## Li2CaSiO4 in I-42m
HSE06@PBE results
calculated band gap Eg: 7.2 eV

## Al3P2Sb in I-4m2
GW (G₀W₀@PBE) results
calculated band gap Eg: 1.7 eV

## AlBNP in P3m1, at 8 GPa
GGA-PBEsol results
calculated band gap Eg: 0.9 eV

## O3-NaRhO2 in R-3m
HSE06@PBE results
calculated band gap Eg: 3.0 eV
measured: band gap = 1.8 eV (298 K, UV-vis diffuse reflectance)